DFT results

As measured, TiSi2 (Fddd) has a formation enthalpy of -170.9 kJ/mol (powder, high-temperature calorimetry). At the r²SCAN-L level, C54 TiSi2 (space group Fddd) shows an E_form of -0.4 eV atom⁻¹.
At the optB88-vdW level, Fe2Mo3O8 (space group #186) shows an E_form of -1.9 eV atom⁻¹.
At the HSE06+D3 level, C15 LuIr2 shows an E_form of -0.9 eV atom⁻¹.
As measured, PdIn (Pm-3m) has a formation enthalpy of -122.8 kJ/mol (powder, 320 K, liquid-tin solution calorimetry). At the revPBE+D3 level, B2 PdIn shows an E_form of -0.5 eV atom⁻¹.
At the DFT (r2SCAN) level, Mo2BC (space group #63) shows an E_form of -0.3 eV atom⁻¹.
At the RPBE level, BaNiF4 (space group #36) shows an E_form of -2.7 eV atom⁻¹.
When TaCl3 (phase not stated) is measured, the formation enthalpy is -130.5 kcal/mol, or -1.415 eV/atom (298 K). According to HSE06, corrected for spin-orbit coupling, TaCl3 (space group #12) has an E_form of -1.3 eV atom⁻¹.
Experiment gives NaCl (Fm-3m) a formation enthalpy of -411.2 kJ/mol (298 K, Kubaschewski thermochemical tables). At the r²SCAN+rVV10 level, rock-salt NaCl (space group Fm-3m) shows an E_form of -2.1 eV atom⁻¹.
In the lab, Mn7SiO12 (I41/acd) shows a formation enthalpy of -4260 kJ/mol (braunite, 298.15 K). According to r²SCAN+U, Mn7SiO12 (space group I41/acd) has an E_form of -2.2 eV atom⁻¹.
At the r²SCAN+D3 level, Pb5Ge3O11 (space group #143) shows an E_form of -1.6 eV atom⁻¹.
When CeN (Fm-3m) is measured, the formation enthalpy is -326.4 kJ/mol, or -1.6912 eV/atom (298 K). At the revPBE level, CeN (space group #225) shows an E_form of -1.3 eV atom⁻¹.
According to rVV10, lorándite TlAsS2 has an E_form of -0.3 eV atom⁻¹.
According to MS2, half-Heusler TiNiSb has an E_form of -0.5 eV atom⁻¹.
In the lab, CoI2 (P-3m1) shows a formation enthalpy of -88.7 kJ/mol (298 K). According to r²SCAN+rVV10, CdI2-type CoI2 has an E_form of -0.2 eV atom⁻¹.
Measurements on Ag8GeS6 (Pna21) find a formation enthalpy of -288 kJ/mol (at 298 K, by electromotive force measurements). According to BLYP, argyrodite Ag8GeS6 (remark: it relaxed far from the starting structure) has an E_form of -0.2 eV atom⁻¹.
Experiment gives K2B6O10 (phase not stated) a formation enthalpy of -1107.4 kcal/mol, or -2.6679 eV/atom (polycrystal, 298 K, solution calorimetry). At the hybrid DFT (HSE06) level, KB3O5 (space group P21/c) shows an E_form of -2.5 eV atom⁻¹.